Crystal	Space group	Theory	Result	expt.
NaBC₆H₃F₅	P2₁	r2SCAN+rVV10	magnitude of CQ(B) 0.216 MHz; highest nuclear quadrupole resonance frequency of boron 0.115 MHz	-
NaSr3Gd(PO4)3F	P-3	r²SCAN	mean Na Bader volume 8.8 Å3; mean Sr Bader volume 16.7 Å3; mean Gd Bader volume 13.8 Å3; mean P Bader volume 2.8 Å3; mean O Bader volume 15.3 Å3; mean F Bader volume 17.2 Å3	-
Al₃Cu₂	R-3m	r²SCAN	interband ε2 at 3 eV 17; interband ε2 at 5 eV 5.6	-
C₁₄H₁₂CdN₄OS₂	C2/c	r2SCAN+rVV10	Pugh ratio (K/G) 2.44; compressional wave velocity 3.96 km s⁻¹; shear sound velocity 2.04 km s⁻¹; mean sound speed 2.28 km s⁻¹; Debye temperature (ΘD) 305 K; minimum lattice thermal conductivity κ_min 0.90 W m-1 K-1	-
Mg30NiMnO32	P4/mmm	r²SCAN	T_ord (mean field) 216 K; Curie-Weiss temperature θCW -137 K; magnon band width 61 meV	-
GeO2	R32	HSE06	theoretical smallest direct gap 5.39 eV; theoretical band gap with SOC 5.39 eV	GeO2 (rutile, P42/mnm): band gap 4.68 eV (10 K, optical absorption), band gap 4.6 eV
UAc₂KO₆	Pnnm	r2SCAN+U	m(U) 0.88 μB	-
EuK₄P₂S₈	Ibam	r2SCAN+rVV10	energy above the hull (EAH) 0.0 meV per atom; cohesive energy per atom 3.79 eV atom⁻¹; mass density 2.74 g/cc	-
Zr5Pd4Zn	P4/mmm	r²SCAN	spectral reflectance R(λ) at 450 nm 39 %; spectral reflectance R(λ) at 550 nm 56 %; spectral reflectance R(λ) at 633 nm 65 %; spectral reflectance R(λ) at 650 nm 66 %	-
ScIr2O6	P-31m	r²SCAN	d(log moment)/d(log volume) 0.66; B 182 GPa	-
C₁₂H₄₄N₄O₁₆P₄	P-1	r2SCAN+rVV10	formation energy -0.76 eV atom⁻¹	-
Ga₅PtPdCa	Imm2	r²SCAN	Ga 4p electron count per atom (filled states) 2.2; centroid of the occupied Ga 4p PDOS (EF = 0) -3.79 eV	-
Ga₃AgSr₂Ge₄	P-4m2	r²SCAN	Ag 4d electron count per atom (filled states) 9.8; centroid of the occupied Ag 4d PDOS (EF = 0) -5.25 eV; Ga 4s electron count per atom (filled states) 1.2; centroid of the occupied Ga 4s PDOS (EF = 0) -6.99 eV; Ga 4p electron count per atom (filled states) 2.2; centroid of the occupied Ga 4p PDOS (EF = 0) -4.32 eV	-
ZnBa₂Sb	Amm2	r2SCAN+rVV10	electronic DOS at the Fermi energy 0.46 per eV per atom	-
MgCaBaSbP	Cmc2₁	r2SCAN+rVV10	P 3p electron count per atom (filled states) 5.0; occupied P 3p band centre relative to the VBM -1.65 eV	-
MgWO4	I41/amd	r2SCAN shifted to the HSE06 gap	long-wavelength limit of the optical refractive index n∞ 1.92; clamped-ion dielectric permittivity ε(∞) 3.68; refractive index at 589 nm 1.95; long-wavelength refractive-index anisotropy 0.053; birefringence at 589 nm 0.056; Abbe number 39	MgWO4 (P2/c): refractive index 2.016 (at 1064 nm, middle principal value, prisms)